Calculated properties

With DFT (r2SCAN), we obtain for a (110)-oriented tetragonal Au₅AgZn₄ surface in #123 (4.3 Å thick layer) a theoretical band gap of 0.0 eV. Calculations on rhombohedral Fe₃Pt in #166 with MEAM (force field) yield a volume of 13 Å³/atom. In the lab, Fe3Pt (Pm-3m) shows a volume of 14.49 Å³/atom (diffraction). With HSEsol, we obtain for monoclinic K₂CdSbH in #11 a theoretical band gap of 1.4 eV. Calculations on a neutral K-site vacancy in tetragonal KLaFe₂O₆ in #123 (40-atom host supercell, chemical potentials taken from the elemental phases) with DFT (PBEsol) yield a formation energy of 3.7 eV.